Computed values

Q: What does DSH give for trigonal CsHf2N3 [P-3m1]?
A: The calculated E_g (direct) is 2.933 eV.

As measured, ZnS (2H, P63mc) at ambient pressure has a band gap of 3.91 eV (2 K, gap at Gamma).
Task: estimate the DD-r²SCANH result for hexagonal ZnS (at 2 GPa).
Answer: calculated E_g (direct) 4.032 eV

Measurements on unstrained V2O5 (Pmmn) find a smallest direct gap of 2.3 eV (powder, diffuse reflectance).
Task: estimate the DFT-HSE06 result for alpha-V2O5 [Pmmn] (+1.5% biaxial strain in the (100) plane).
Answer: calculated E_g (direct) 3.816 eV

Task: estimate the DD-r²SCANH result for monoclinic CaPbC4N4S4 [C2].
Answer: calculated E_g (direct) 4.878 eV

Q: What does DFT-HSE06 give for MgZnSSe [R3m]?
A: The calculated E_g (direct) is 3.047 eV.

Task: estimate the DFT-HSE06 result for rhombohedral K2ZnGeCl6 [R3] (-1.5% biaxial strain in the (10-10) plane).
Answer: calculated E_g (direct) 4.874 eV, E_strained − E_unstrained 0.483 meV per atom and average in-plane normal stress (+ tensile, − compressive) -0.151 GPa

Task: estimate the HSE12s result for rhombohedral H6O2ICl [R3m].
Answer: calculated E_g (direct) 5.669 eV

Task: estimate the MS0 result for ellisite (Tl3AsS3).
Answer: calculated E_g (direct) 1.562 eV

Q: What does SCAN give for hexagonal LuSH [P-6m2] (on the lattice of YSH)?
A: The calculated E_g (direct) is 2.461 eV.

Q: What does TASK give for Li4OBr2 [I4/mmm] (+2.25% uniaxial strain along [110])?
A: The calculated E_g (direct) is 7.394 eV.

Task: estimate the WC result for tetragonal ordered Mg0.25Cd0.75S [P-4m2].
Answer: calculated E_g (direct) 1.361 eV

Q: What does r²SCAN+rVV10 give for tetragonal Cs2ZrBr5I [I4mm]?
A: The calculated E_g (direct) is 2.662 eV.

Q: What does DD-RSH-CAM give for KGaSiS4 [I-4]?
A: The calculated E_g (direct) is 5.401 eV.

Q: What does DFT-PBEsol give for rhombohedral ZnInAsTe [R3m] (on the lattice of ZnInAsSe)?
A: The calculated E_g (direct) is 0.574 eV.

Q: What does DFT-PBEsol give for Y3TaO7 [Cmcm]?
A: The calculated E_g (direct) is 3.583 eV.

Task: estimate the M05-2X result for monoclinic Sb3InSe2S2Te2 [Cm].
Answer: calculated E_g (direct) 2.543 eV